| crystal | symmetry | measured | method | computed energy gap [eV] |
|---|---|---|---|---|
| tetragonal bismuth chloride oxide | P4/nmm | band gap 3.3 eV (layered tetragonal, powder, diffuse reflectance) | r2SCAN+D3(BJ) | 3.02 |